First-principles data

perovskite SrIrO3 (space group Pnma), (100) surface, 5.6 Å film | r2SCAN | WF 4.45 eV; vs measured: SrIrO3 (orthorhombic perovskite, Pnma): work function = 5.3 eV (film, XPS secondary electron cut-off)
Cu<sub>3</sub>Pt<sub>5</sub> (space group P1, no. 1), neutral Pt monovacancy (V<sub>Pt</sub>) (site 1 of 5), 24-atom cell, Cu-rich | PET-MAD-S 1.6 (machine-learned potential) | E<sub>f</sub> 1.18 eV
(100) AuZr<sub>8</sub> surface (space group I4/mmm, no. 139), 4.8 Å film | HISS | WF 3.36 eV
Rh<sub>2</sub>Y<sub>2</sub>Zn (space group C2/c, no. 15) | vdW-DF3-opt2 | calculated electronic band gap 0.00 eV